Calculated properties

- Y4Sn3Si5 (C2): DFT-PBEsol (remark: doubtful: the cell and its end members may not have kept one structure) excess enthalpy over a mechanical mixture of I41/amd YSi<sub>2</sub> and I41/amd YSn<sub>2</sub> 76.13 meV atom⁻¹
- lead diselenide (#205), (1 1 0) slab, 7.6 Å thin film: DFT-PBEsol theoretical energy gap 0.00 eV
- Ra<sub>2</sub>AuO<sub>3</sub>, (001) thin film, ~13 Å thick, indexed on the ordered crystal's axes, outermost Ra replaced by Ca: DFT (r2SCAN) near-Fermi-level density of states (DOS, window half-width ≈ 0.2 eV) 0.069 states/eV per atom
- orthorhombic CuGeO3 (Pmma): MVS (remark: not the ground state; doubtful: the run may have ended in a false, metastable or unconverged electronic or spin state) theoretical largest E<sub>g</sub> near the Fermi energy 1.190 eV, theoretical gap between the highest occupied and lowest unoccupied levels 0.000 eV [experimental value: optical gap 3.5 eV (roughly, at an unstated temperature, from the absorption edge)]
- Sr<sub>2</sub>MgBi<sub>2</sub> (#36): DFT (r2SCAN) mean atomic volume 36.0 Å³ per atom
- CuPN2 (I-42d), Pt substituting for Cu, 1 in 8: hybrid DFT (HSE06) theoretical gap between the highest occupied and lowest unoccupied levels 1.593 eV, net spin magnetisation per cell 1 μ_B, highest spin moment of any atom 0.582 μ_B
- Li<sub>2</sub>BaSiSSe<sub>3</sub> (#8), Cl on the Se site (site 1 of 2), substitution level 1/12: DFT (r2SCAN) substitution energy E<sub>sub</sub> 0.54 eV
- B<sub>5</sub>N<sub>4</sub>P (#82), C on the N site, substitution level 1/16: PET-OMat-S (machine-learned potential) substitution energy E<sub>sub</sub> 2.32 eV
- CsCl-type cobalt aluminide, As on the Co site, substitution level 1/16: DFT-PBEsol near-Fermi-level density of states (DOS, window half-width ≈ 0.4 eV) 0.544 states/eV per atom
- PtNi2Si3 (R3m), Sn substituting for Si (site 1 of 3), 1 in 12: optB88-vdW (remark: doubtful: it includes the strain energy of another functional's geometry) substitution energy E<sub>sub</sub> 0.62 eV
- Pd2In3 (P-3m1), Cd substituting for In (6-fold site), 1 in 18: DFT-PBEsol substitution energy E<sub>sub</sub> 0.21 eV
- Ca<sub>2</sub>GdO<sub>3</sub> (#12), Ta on the Ca site, substitution level 1/8: DFT-PBEsol near-Fermi-level density of states (DOS, window half-width ≈ 0.4 eV) 0.357 states/eV per atom, spin polarization near the Fermi level -7.88 %, net spin magnetisation per cell 0.311 μ_B, highest spin moment of any atom 6.843 μ_B
- RbCuC<sub>2</sub> (#131): DFT (LDA) theoretical largest E<sub>g</sub> near the Fermi energy 1.855 eV, theoretical gap between the highest occupied and lowest unoccupied levels 1.855 eV
- PdFeCl4 (I-4), neutral Fe-on-Pd antisite, 24-atom cell: DFT-PBEsol net spin magnetisation per cell 20 μ_B, highest spin moment of any atom 3.401 μ_B
- BaNi2Al9 (P6/mmm), Ag substituting for Ni, 1 in 4: DFT (r2SCAN) substitution energy E<sub>sub</sub> 2.84 eV
- anatase titanium dioxide (#141), (1 0 1) slab, 3.5 Å thin film: DFT-PBEsol surface energy σ 0.48 J m-2 [experimental value: TiO2 (anatase, I41/amd): mean surface energy 0.74 J/m² (anhydrous surface)]
- Ti<sub>4</sub>Rh<sub>3</sub> (#148): optB88-vdW near-Fermi-level density of states (DOS, window half-width ≈ 0.4 eV) 1.107 states/eV per atom
- Hg4Zn3Cd3S6Te4 (Cm): DFT-PBEsol formation energy per atom -0.37 eV atom⁻¹
- VPd (#62), (1 1 0) slab, 7.9 Å thin film: DFT-PBEsol average nearest-neighbor distance 2.421 Å, slab thickness between the outermost nuclei 6.940 Å, minimum interatomic distance 2.136 Å
- Ba<sub>2</sub>AuCu (#225), (1 1 0) slab, 5.5 Å thin film: PET-OMAD-S (machine-learned potential) surface energy σ 0.30 J m-2
- L21 VNi<sub>2</sub>Al, Zn on the Al site, substitution level 1/8: r²SCAN+SOC near-Fermi-level density of states (DOS, window half-width ≈ 0.4 eV) 0.927 states/eV per atom
- CdSn<sub>4</sub>Se<sub>5</sub> (#139), (1 1 0) slab, 11.8 Å thin film: DFT-PBEsol (remark: doubtful: the gap is so narrow that the bands may be crossed or inverted) theoretical direct gap E<sub>g</sub>,dir 0.492 eV
- Co<sub>5</sub>Al<sub>6</sub> (#71): MACE-MPA-0 (machine-learned potential) mean atomic volume 12.4 Å³ per atom
- BaAg2SnS2Se2 (C2): hybrid DFT (HSE06) lattice parameter along the a axis 10.88 Å, lattice parameter b 7.436 Å, c-axis length 6.995 Å, mass per unit volume 5.298 g/cm3, average nearest-neighbor distance 2.571 Å, mean bond length at the Ba site for 8-fold coordination 3.411 Å